Simulation summary

## orthorhombic silicon diphosphide [Pnma, orthorhombic], sheet, 1 layer thick
HISS results
calculated smallest direct gap: 2.584 eV
hole mass (harmonic mean over directions): 1.214 m_e
experiment: bulk SiP2 (orthorhombic layered, Pnma): smallest direct gap = 2.26 eV (polarisation-resolved reflectance contrast)